Computed values

Task: estimate the HSE06@PBE result for monoclinic Ga2O3.
Answer: calculated band gap 4.01 eV
In the lab, Ga2O3 (C2/m) shows a band gap of 4.6 eV (beta, monoclinic, powder, 300 K, diffuse reflectance).

Task: estimate the DFT (PBE) result for the (0 1 0) surface of W3Ge2Si4 (space group Fmm2) (20.8 Å thick film).
Answer: surface energy 1.88 J/m²

Q: What does r2SCAN meta-GGA give for the neutral Te vacancy (next to 2 Bi and 1 Sb) in a sheet of BiSbSeTe2 (periodic cell with 20 atoms) (remark: doubtful)?
A: The ionization potential is 5.03 eV.

Q: What does MACE-MPA-0 (machine-learned potential) give for the (1 0 0) surface of PtFeGeSi (space group P2_1) (4.7 Å thick film)?
A: The surface energy is 0.98 J/m².

Task: estimate the LDA+U result for Sc at the Ca position (site 1 of 2) in MnCa3O4 (space group C2/m) (16.7% Sc doping, in-plane biaxial strain of +0.5%, (010) orientation (pseudocubic {110})) (remark: doubtful: the moment doesn't fit the electron count, so bands are partly filled on this k-mesh).
Answer: net spin moment of the cell 9.147 μB and largest spin moment on one atom 4.401 μB

Task: estimate the PBE0@PBE result for the (010) surface of Cd4S3Se (space group Cm) (8.5 Å film).
Answer: ionization potential 7.05 eV

Q: What does PET-OMat-S (machine-learned potential) give for the (0 0 1) surface of Sn4Pd (space group Ccce) (13.1 Å thick film)?
A: The surface energy is 0.56 J/m².

Q: What does DFT (PBEsol) give for YMnAl (space group P4/nmm)?
A: The net moment is 0.79 μB per atom.

Task: estimate the PET-OMAD-S (machine-learned potential) result for ZrHfN2 (space group P4/mmm).
Answer: bulk modulus 255 GPa

Task: estimate the DFT (PBE) result for the (11-20) surface of ScYO3 (space group P3m1) (3.5 Å thick film).
Answer: surface energy 1.08 J/m²

Task: estimate the PBE+D3(BJ) result for the neutral O vacancy (site 1 of 2) in AlLaO3 (space group Imma) (40 atoms per supercell, pure elements as reference) (remark: doubtful: it includes the strain energy of another functional's geometry).
Answer: defect formation energy 6.38 eV

Task: estimate the r2SCAN meta-GGA result for Sb substituting for Pb in SnPbS2 (space group P4/mmm) (1 in 8).
Answer: lattice constant a 4.161 Å, lattice constant c 5.883 Å, mean distance from the doped site to its 6 nearest neighbours 2.831 Å and change in volume per atom -0.872 %